First-principles data

formula  symmetry  case  theory  remark  result  expt.
B5PAsSb3  R3m  +1.5% biaxial strain in the (10-10) plane  LAK  -  calculated Eg (direct) 1.306 eV  -
CuCdGaS3 (copper cadmium gallium sulfide)  Cm  -1.5% biaxial strain in the (001) plane  PBE0  -  calculated bandgap 2.15 eV  -
KNO2  Cm  -  hybrid DFT (HSE06)  -  calculated Eg (direct) 4.666 eV  -
BaGe2Br6  C2/m  -  evGW0@r2SCAN  -  calculated Eg (direct) 4.105 eV  -
LiSeSbS  Pm  -  PET-OMAD-S (machine-learned potential)  without LO-TO splitting  maximum zone-center phonon frequency (no LO-TO splitting) 334 cm^-1  -
In3Ga3AlSb7 (indium gallium aluminum antimonide)  R3m  -  DFT (r2SCAN)  -  lowest zone-center optical phonon frequency (negative if imaginary) 22.99 cm^-1  -
Hf3GeC  Cmcm  -  DFT (r2SCAN)  -  average volume per atom 16.7 Å3/atom  -
Ti3Nb2Cu intermetallic  P4/mmm  -  DFT-PBEsol  -  (ρλ)_c 17.14 10⁻¹⁶ Ω m²  -
ordered Mg1.5Zn0.5SnO4  P-3m1  -  DFT-PBEsol  -  average volume per atom 12.0 Å3/atom  -
ordered SrGe2Sb1.5As0.5  Cm  -  DFT (r2SCAN)  -  average bond length from Ge to its 6 closest atoms 2.946 Å  -
Ga2Se3  Pnma  -  r2SCAN+rVV10  without LO-TO splitting  maximum zone-center phonon frequency (no LO-TO splitting) 318 cm^-1  -
Sr2LaTaO6 (strontium lanthanum tantalum oxide)  C2/m  -  DFT (r2SCAN)  -  direction-averaged optical dielectric constant 4.100; n_avg (long-wavelength limit, mean over directions) 2.025  -
Ca2SnGeSe4  P2/m  -2.25% biaxial strain in the (001) plane, other dimensions held  MACE-MPA-0 (machine-learned potential)  -  lowest zone-center optical phonon frequency (negative if imaginary) -32.34 cm^-1  -
Mg3CuS3Se  Cm  -  DFT (r2SCAN)  -  density ρ 2.912 g/cm³; average nearest-neighbor distance 2.383 Å; a-axis length 14.68 Å; unit-cell edge length b 3.959 Å; lattice constant c 6.900 Å; angle between the a and c axes of the conventional cell 117.6 degrees  -
TiRuCN  R-3m  -  DFT (r2SCAN)  -  average volume per atom 10.1 Å3/atom  -
BeZn5Te6  P3m1  -  DFT-PBEsol  -  lowest zone-center optical phonon frequency (negative if imaginary) 26.98 cm^-1  -
AgNiZn2 intermetallic  P4/mmm  on the lattice of RhNiZn2  r2SCAN+rVV10  -  calculated bandgap 0.00 eV  -
AuZnAl4 intermetallic  I41/amd  -  SevenNet-0 (machine-learned potential)  -  compression modulus 90 GPa  -
RbLiZrF6 (rubidium lithium zirconium fluoride)  P312  -  DFT (r2SCAN)  without LO-TO splitting  maximum zone-center phonon frequency (no LO-TO splitting) 576 cm^-1  -
MgAgAs-type TiPtGe  -  -3% biaxial strain in the (110) plane  DFT (r2SCAN)  -  calculated bandgap 0.90 eV  -
WN  P63mc  -  DFT (r2SCAN)  -  average volume per atom 10.1 Å3/atom  WN (P-6m2): volume = 10.23 Å³/atom (diffraction)
SnCdS2  P-3m1  -  PET-MAD-S 1.6 (machine-learned potential)  -  G_VRH 25.19 GPa; Hill-averaged Young's modulus 66.75 GPa; elastic modulus C11 91.46 GPa; elastic modulus C12 42.12 GPa; elastic modulus C13 44.55 GPa; elastic modulus C33 137.3 GPa  -
InB2P2Sb  P3m1  -  revTPSS  -  ΔHf 0.28 eV per atom  -
In2Ga3As4Sb  R3m  on the lattice of In2Ga3P4Sb  DFT (r2SCAN)  -  lowest zone-center optical phonon frequency (negative if imaginary) 32.32 cm^-1  -
CoAu2CuSn2 intermetallic  Immm  -  DFT (r2SCAN)  not the ground state  magnetization M 0.26 μ_B/atom  -
La2AgIn3  P3m1  at 4.5 GPa  HISS  -  DOS near EF (about ±0.2 eV) 0.124 states/eV per atom  -
ordered Mg0.2Cd0.2Zn0.6S0.2Se0.8  Cm  -  DFT-PBEsol  -  average volume per atom 23.5 Å3/atom  -
NiPtBi2 intermetallic  P-3m1  -  WC  -  calculated bandgap 0.00 eV  -
Ba2MnTeO6  Fm-3m  -1.5% biaxial strain in the (001) plane  PBE0  not the ground state  lowest zone-center optical phonon frequency (negative if imaginary) 85.10 cm^-1  -
In2GaAlAs2P2  Cm  -  hybrid DFT (HSE06)  -  average bond length from As to its 4 closest atoms 2.524 Å; average bond length from P to its 4 closest atoms 2.491 Å  -
TaAs (tantalum arsenide)  P-62m  -  SG4  -  average volume per atom 19.5 Å3/atom  -
tiemannite (mercury selenide)  -  -1% biaxial strain in the (111) plane  DFT (r2SCAN)  -  total energy per atom referenced to zero strain 1.516 meV atom⁻¹; ⟨σ∥⟩ (tension positive) -0.808 GPa  -